Computed values

formula  symmetry  case  theory  result  lab value
Se3TaTl  C2221, no. 20  -  r2SCAN+rVV10  formation energy -0.72 eV/atom  -
Ba2CoIO3  Cmcm, no. 63  -  r2SCAN+U+rVV10  density 5.82 g/cm³; energy above competing phases -17 meV/atom  -
half-Heusler PdSnTi  -  -  r²SCAN  density 7.72 g/cm³; energy above competing phases -104 meV/atom; cohesive energy 4.65 eV/atom  -
La2ThPt3Ge3  Amm2  -  r²SCAN  net magnetic moment 0.00 μB/atom  -
NTeU  P4/nmm, no. 129  -  r²SCAN  density 9.60 g/cm³; cohesive energy 5.62 eV/atom; states at Fermi level 0.547 per eV per atom  density 10.24 g/cm³ (PbFCl type, measured directly, not X-ray density, direct density measurement)
FeO7RuSr3  I4mm, no. 107  -  r²SCAN  largest atomic moment 3.55 μB; magnetisation 0.00 T; size of the spin polarisation at Fermi level 0.0 %; lead of parallel spins over the best other order -6 meV per magnetic atom  -
CsFeS2  Immm, no. 71  -  PBE  density 3.53 g/cm³; energy above competing phases -59 meV/atom; cohesive energy 3.84 eV/atom  density 3.64 g/cm³ (X-ray density, X-ray diffraction)
Fe6Ga4Mo2Sc  Immm, no. 71  -  r²SCAN  formation energy -0.13 eV/atom  -
S3Ti  P21/m, no. 11  -  r²SCAN  electronic permittivity by r2SCAN 9.71  -
As2Be2O7  P-31m, no. 162  -  r2SCAN+rVV10  bulk modulus 127 GPa  -
Ba2CeMoO6  P4/mnc, no. 128  -  r2SCAN+U  largest altermagnetic splitting 0.02 eV; lead of the best altermagnetic order over the best other 14.2 meV per magnetic atom  -
CsNiCl3  P63/mmc  -  HSE06  computed least direct gap 4.53 eV; density 3.54 g/cm³  optical gap 3.51 eV (powder, diffuse reflectance)
KMnCl3  Pnma  double counting: following, kelvin: 600  PBEsol+DMFT at 600 K  magnetic ions' share of the states at the poorer edge of that gap 0.0 %  -
LiMnSb  P4/nmm, no. 129  -  r2SCAN linear response  Curie-Weiss temperature by linear response -2517 K  -
Rb2S4W  P21/m, no. 11  -  r²SCAN  volume 31.8 Å³/atom  Rb2S4W (Pnma): volume 29.87 Å³/atom (diffraction)
BiCl12Cs4Sb  R-3m, no. 166  -  r2SCAN+rVV10  volume 31.5 Å³/atom  -
KFe4O7  P312  -  r2SCAN+U  largest atomic moment 3.81 μB; magnetisation 0.00 T; size of the spin polarisation at Fermi level 0.0 %; lead of parallel spins over the best other order -261 meV per magnetic atom  -
tetragonal F4PbSn  -  -  r2SCAN+rVV10  Debye mean of the sound speeds 1.34 km/s; highest sound speed in any direction 3.86 km/s; lowest sound speed in any direction 0.94 km/s; acoustic impedance of a polycrystal 19.9 MRayl; least lattice thermal conductivity at 300 K by Cahill's model 0.48 W/(m K)  -
Br4LiSc  P2/c, no. 13  -  r2SCAN+rVV10  density 3.91 g/cm³; energy above competing phases 31 meV/atom; cohesive energy 3.81 eV/atom  -
YCu2C2  I4/mmm  -  r²SCAN  density 5.61 g/cm³; energy above competing phases 372 meV/atom; cohesive energy 5.30 eV/atom; states at Fermi level 0.42 per eV per atom  -
NaS2U  R-3m, no. 166  -  PBE  density 5.91 g/cm³; energy above competing phases 25 meV/atom; cohesive energy 4.74 eV/atom; states at Fermi level 0.85 per eV per atom  -
ordered Rb0.5Na0.5Cu3S2  P-1, no. 2  -  r²SCAN  density 4.88 g/cm³; energy above competing phases 39 meV/atom; cohesive energy 3.62 eV/atom  -
Cs3Co4O8  P-4  -  r2SCAN+U  largest atomic moment 2.91 μB; magnetisation 0.04 T; lead of parallel spins over the best other order -379.4 meV per magnetic atom  -
ordered SrTe0.5S0.5  R-3m, no. 166  -  DD-r2SCANH with spin-orbit coupling  computed band gap 2.72 eV  -